First-principles data

C15 ScAl2 by r2SCAN -> B_0 95 GPa
LaHBr2 (P63/mmc) by r²SCAN+rVV10 -> B_0 26 GPa
orthorhombic Zr3NiO (Cmcm, No. 63) by r2SCAN -> B_0 162 GPa
tetragonal Ti3BiTe (P4/nmm, No. 129) by r2SCAN -> B_0 37 GPa
rhombohedral YSc2Zn9 (R-3m, No. 166) by r2SCAN -> B_0 92 GPa
orthorhombic Tb(CN2)F (Cmcm, No. 63) by r2SCAN -> B_0 92 GPa
orthorhombic MgCoPt6O12 (Pmmm, No. 47) by r²SCAN+U -> B_0 216 GPa
orthorhombic CoPt3O6 (Cmmm, No. 65) by r²SCAN+U -> B_0 221 GPa
orthorhombic GaAl4Sb5 (Imm2, No. 44) by r2SCAN -> B_0 55 GPa
In2S3 (R-3c) by r²SCAN+rVV10 -> B_0 86 GPa; vs measured: In2S3 (I41/amd): bulk modulus 57 GPa (powder, 300 K, synchrotron X-ray diffraction in a diamond anvil cell)
tetragonal Ti2Zn3Al3 (P4mm, No. 99) by r2SCAN -> B_0 115 GPa
orthorhombic Mn5GeSi2 (Amm2, No. 38) by r2SCAN -> B_0 141 GPa
Zn3Al2Te6 (C2) by r2SCAN -> B_0 40 GPa
cubic Zr3SiO8 (P-43m, No. 215) by r2SCAN -> B_0 241 GPa
NdAgO2 (R-3m) by r2SCAN -> B_0 106 GPa
rhombohedral In3CrO6 (R-3, No. 148) by r²SCAN+U -> B_0 179 GPa
tetragonal Mg2ZnN2 (I4/mmm, No. 139) by r2SCAN -> B_0 92 GPa
NiCd (P4/mmm) by r2SCAN -> B_0 131 GPa
Co5Si3 (P63/mcm) by r2SCAN -> B_0 197 GPa
YAuO2 (P63/mmc) by r2SCAN -> B_0 125 GPa
YRh2Si (P63/mmc) by r2SCAN -> B_0 168 GPa
tetragonal MgGa2SiN4 (I-42m, No. 121) by r²SCAN+rVV10 -> B_0 197 GPa
triclinic K2Cu3Ge4SiO14 (P-1, No. 2) by r²SCAN+U -> B_0 64 GPa
monoclinic SmBi3S6 (P2_1/m, No. 11) by r²SCAN+rVV10 -> B_0 48 GPa